GGA-PBE predicts that the HfNi3(0001) surface (P63/mmc) (12.9 Å film) has a work function φ of 4.68 eV.
PW91 predicts that the Mn2GaAl(110) surface (Pmmm) (6.5 Å film) has a work function φ of 4.42 eV.
r2SCAN meta-GGA gives a (111) slab of Ni3Pd (about 8 Å thick) a work function φ of 4.68 eV.
DFT-LDA gives a sheet of WMoTe4 (Pmn21) (2 layers) a work function φ of 4.65 eV.
PBE+D3(BJ) gives an isolated sheet of Pt2SSeTe2 (P3m1) (3 layers) (remark: doubtful) a work function φ of 4.97 eV.
r2SCAN meta-GGA gives the η2-AlCu(100) surface (13.9 Å film) a work function φ of 3.99 eV.
r2SCAN meta-GGA gives the In3AsSb2(11-20) surface (P-3m1) (6.2 Å film) a work function φ of 4.32 eV.
DFT-LDA gives the (001) surface plane of lautite (CuAsS) (Pnma) (5.4 Å film) a work function φ of 4.78 eV.
rev-vdW-DF2 predicts that an isolated sheet of GeSb2SeTe3 (R3m) (2 layers) (remark: doubtful) has a work function φ of 4.22 eV.
GGA-PBEsol predicts that the (100) surface of FePtPd2Ni2 (C2) (4.3 Å film) has a work function φ of 5.20 eV.
GGA-PBEsol predicts that the α-zirconium(10-10) surface (P63/mmc) (11.0 Å film) has a work function φ of 3.89 eV. As measured, Zr (P63/mmc) has a work function of 4.21 eV (polycrystal, thermionic).
GGA-PBE predicts that the (010) surface of Ga (Cmce) (7.6 Å film) has a work function φ of 4.37 eV. Experimentally, Ga (Cmce) has a work function of 4.25 eV.
GGA-PBE predicts that the B2 ScAg(110) surface (Pm-3m) (14.4 Å film) has a work function φ of 3.61 eV.
GGA-PBEsol predicts that the molybdenum monoboride(110) surface (I41/amd) (4.4 Å film) has a work function φ of 4.82 eV.
GGA-PBEsol gives the o-zirconium ruthenium phosphide(001) surface (10.9 Å film) a work function φ of 3.51 eV.
PW91 predicts that the Ni3GeSi2(001) surface (Pmmn) (14.3 Å film) has a work function φ of 4.19 eV.
GGA-PBEsol gives the CoNiSi2(010) surface (Pmn21) (15.5 Å film) a work function φ of 4.96 eV.
DFT-LDA predicts that a sheet of graphite (C) (P63/mmc) (2 layers) has a work function φ of 4.52 eV. Experiment gives C (graphene, P63/mmc) a work function of 4.6 eV (monolayer).
GGA-PBEsol predicts that the AgAs2(001) surface (Pnnm) (4.5 Å film) has a work function φ of 4.21 eV.
RPBE gives the bcc thallium metal(111) surface (12.6 Å film) a work function φ of 3.40 eV. As measured, Tl (β, Im-3m) has a work function of 3.78 eV (polycrystal, 533 K, photoemission).
GGA-PBEsol predicts that the ThRu2Ge2(100) surface (I4/mmm) (4.2 Å film) has a work function φ of 4.46 eV.
GGA-PBEsol gives a (100) slab of ZrTiSi2 (about 7 Å thick (on the ordered crystal's own axes)) a work function φ of 3.78 eV.
r2SCAN+D3(BJ)-ATM predicts that the elemental mercury(11-20) surface (P63/mmc) (16.2 Å film) has a work function φ of 4.64 eV. Experiment gives Hg (solid, R-3m) a work function of 4.43 eV (polycrystal, 173 K).
GGA-PBEsol predicts that a (001) slab of AgCuSn (about 13 Å thick) has a work function φ of 4.54 eV.